At the DFT-LDA level, AgCu5P [P4/mmm] shows a heat of formation of 0.08 eV atom⁻¹.
At the DFT-LDA level, UCoGe [P63/mmc] shows a mean atomic volume of 15.3 Å^3/atom.
At the SCAN+rVV10 level, Al$_2$C$_5$Mo$_2$Ru [#160] (remark: doubtful: it includes the strain energy of another functional's geometry) shows a heat of formation of 0.34 eV atom⁻¹.
At the MACE-MPA-0 (machine-learned potential) level, Pb7SnSe8 [Fm-3m] (on the lattice of Pb7SnS8) shows a longitudinal acoustic velocity (polycrystalline average) of 3.496 km s⁻¹, a polycrystalline shear wave velocity of 1.649 km s⁻¹ and an elastic Debye temperature θ$_D$ of 184.2 K.
According to N12, LaNaO$_6$Zr$_2$ [#31] (remark: doubtful: it includes the strain energy of another functional's geometry) has an energy relative to the R3 phase of -13.85 meV per atom.
At the PET-OMat-S (machine-learned potential) level, Ca$_3$HgO [#221] shows a mean atomic volume of 23.0 Å^3/atom.
At the PBEsol+D3(BJ) level, C$_{12}$H$_{30}$I$_4$N$_2$ [#12] (under an applied pressure of 6 GPa) shows a m$_e$* of 1.16 m₀.
According to PET-OMat-S (machine-learned potential), AgMg$_4$Pt$_2$ [#166] (-1.6% (0001) biaxial strain) has a mean atomic volume of 18.2 Å^3/atom.
At the HSE06 hybrid DFT level, CrWNi10 [Cm] shows a density of states within about 0.4 eV of the Fermi energy of 0.354 states/eV per atom, a spin polarization around the Fermi energy of -17.49 % and a maximum site-projected spin moment of 2.960 Bohr magnetons.
At the r2SCAN meta-GGA level, chalcopyrite copper gallium diselenide (-1.6% (110) biaxial strain) shows a mean atomic volume of 21.4 Å^3/atom. Measurements on unstrained CuGaSe2 (I-42d) find a volume of 21.76 Å³/atom (293 K, diffraction).
According to PET-OMat-S (machine-learned potential), IrTa [#62] has a heat of formation of -0.60 eV atom⁻¹.
At the r2SCAN meta-GGA level, CaMgZr2O6 [Pmn21] shows a heat of formation of -3.48 eV atom⁻¹.